Computed values

crystal & space group & case & method & atomic volume [Å3/atom] & expt. \\
\hline
BiSbS3 & Pnma & - & r²SCAN+rVV10 & 24.8 & - \\
triclinic RaAs2F12 & P1 & - & r²SCAN+rVV10 & 14.7 & - \\
Ni0.5Cu0.5Nb2O6 & Pbcn & disordered solid solution & r²SCAN+U & 11.2 & - \\
Nb0.75Al0.25B2 & P6/mmm & random alloy & DFT (r2SCAN) & 9.1 & - \\
BaCu2SiSe4 & P3221 & - & DFT (r2SCAN) & 24.2 & - \\
MnMoSe4 & Cm & - & r²SCAN+rVV10 & 21.0 & - \\
V0.75Ti2.25O5 & P-1 & disordered solid solution & r²SCAN+U & 10.8 & - \\
NaCl-type lanthanum monotelluride & - & - & r²SCAN+rVV10 & 33.7 & volume = 33.32 Å³/atom (diffraction) \\